compound & symmetry & case & functional & cell volume per atom [Å³/atom] & measured \\
\hline
tetragonal zirconium monosulfide & #129 & +2% uniaxial strain along [100] & MACE-MPA-0 (machine-learned potential) & 18.2 & unstrained ZrS (P4/nmm): volume = 19.88 Å³/atom (diffraction) \\
monoclinic Ir$_{2}$Ni$_{2}$Ge$_{3}$Si & #6 & - & LDA & 14.0 & - \\
Ba3SrTa2O9 & P63/m & - & SevenNet-l3i5 (machine-learned potential) & 17.1 & volume = 16.35 Å³/atom (diffraction) \\
OsO4 & I-42m & - & PET-OMat-S+D3(BJ) (machine-learned potential) & 16.5 & OsO4 (C2): volume = 16.43 Å³/atom (diffraction) \\